| compound | space group | system | functional | remark | result | measured |
|---|---|---|---|---|---|---|
| InSb3S6 | P21/m | - | r2SCAN meta-GGA | - | ε$_{∞}$ 9.28 | - |
| Al$_{4}$SiCN$_{4}$ | No. 36 | - | HSE06 hybrid DFT | - | cell volume per atom 10.4 Å^3/atom | - |
| W5NiIr4 | Pmma | - | r2SCAN meta-GGA | - | volumetric mass density 19.96 g cm⁻³; ΔE vs. competing phases 30 meV per atom; atomization energy per atom 7.52 eV atom⁻¹; density of states at the Fermi level 0.52 per eV per atom | - |
| BeSiS$_{3}$ | No. 53 | - | r2SCAN meta-GGA | - | G-modulus 20 GPa; modulus of elasticity in tension 53 GPa | - |
| Tl5SrTiVS8 | P2 | (210) surface | r2SCAN+rVV10 | may be polar | surface energy per unit area 0.40 J m-2 | - |
| AgBiGe$_{2}$Se$_{4}$ | No. 8 | - | r2SCAN+D4 | - | volumetric mass density 6.74 g cm⁻³; ΔE vs. competing phases 59 meV per atom | - |
| Sc2AlO4 | Fd-3m | - | r2SCAN meta-GGA | - | G-modulus 82 GPa; modulus of elasticity in tension 216 GPa | - |
| KAg$_{2}$SbS$_{4}$ | No. 121 | - | r2SCAN meta-GGA | - | cell volume per atom 25.4 Å^3/atom | volume 25.01 Å³/atom (diffraction) |
| MoBeSi | No. 43 | - | DFT (PBEsol) | - | incompressibility 198 GPa | - |
| SrO2 | C2/c | - | r2SCAN+rVV10 | - | incompressibility 53 GPa | - |
| Si5O9(C2O4) | C2 | - | r2SCAN+rVV10 | - | formation energy per atom -2.44 eV atom⁻¹ | - |
| CaRhIn$_{2}$ | No. 63 | (112) slab | r2SCAN meta-GGA | - | work function φ 3.83 eV | - |
| Ag$_{10}$In$_{6}$P$_{7}$ | No. 115 | (119) slab | r2SCAN meta-GGA | - | work function φ 4.68 eV | - |
| K$_{3}$As$_{6}$P | No. 76 | - | r2SCAN+rVV10 | - | volumetric mass density 3.25 g cm⁻³; ΔE vs. competing phases 24 meV per atom; atomization energy per atom 2.90 eV atom⁻¹ | - |
| HfWRe$_{2}$N$_{6}$ | No. 38 | (110) slab | r2SCAN meta-GGA | - | surface energy per unit area 2.41 J m-2 | - |
| Co$_{7}$Ni | No. 187 | - | r2SCAN meta-GGA | - | volumetric mass density 9.21 g cm⁻³; ΔE vs. competing phases 19 meV per atom; atomization energy per atom 4.71 eV atom⁻¹; density of states at the Fermi level 0.74 per eV per atom | - |
| NaAlTe$_{2}$ | No. 140 | - | r2SCAN meta-GGA | - | ε$_{∞}$ 6.62 | - |
| Ag2Sn2Te3 | P21/c | - | r2SCAN+rVV10 | - | volumetric mass density 6.85 g cm⁻³; ΔE vs. competing phases 103 meV per atom; atomization energy per atom 3.07 eV atom⁻¹; density of states at the Fermi level 0.05 per eV per atom | - |
| Lu3Se2S2 | C2/m | start: r²SCAN | G0W0@r2SCAN | - | G0W0 electron lifetime at 2 eV 3.9 fs; electron λ$_{inel}$ (2 eV, G₀W₀) 1.9 nm; electron λ$_{inel}$ (5 eV, G₀W₀) 0.6 nm | - |
| NdZn4 | Cmcm | - | r2SCAN meta-GGA | - | line resistivity at 8 nm linewidth and 300 K (square cross-section, r2SCAN) 41.1 μΩ cm | - |
| Au$_{2}$Be | No. 139 | - | DFT-LDA | - | G-modulus 39 GPa; modulus of elasticity in tension 110 GPa | - |
| GeSi$_{11}$C$_{12}$ | No. 6 | wavelength: 193, thickness: 1000, diameter: 30, bias: 2, gap: HSE06, bands: semilocal | AMSET (on r2SCAN's bands) | - | electron mobility in the photodiode 2680.9 cm2/V·s; mobility μ$_{p}$ of holes in the photodiode material 445.1 cm2/V·s | - |
| Tm$_{3}$As$_{2}$S$_{3}$ | No. 139 | (110) slab | r2SCAN meta-GGA | - | surface energy per unit area 0.75 J m-2 | - |
| Li$_{2}$PdH$_{3}$ | No. 63 | - | r2SCAN meta-GGA | - | G-modulus 40 GPa; modulus of elasticity in tension 99 GPa | - |